Simulation summary

HfV$_{2}$Ga$_{4}$ in I4/mmm; DFT (r2SCAN); unit-cell edge length a 6.405 Å; cell length c 5.148 Å; vs expt.: a = 6.432, c = 5.19 Å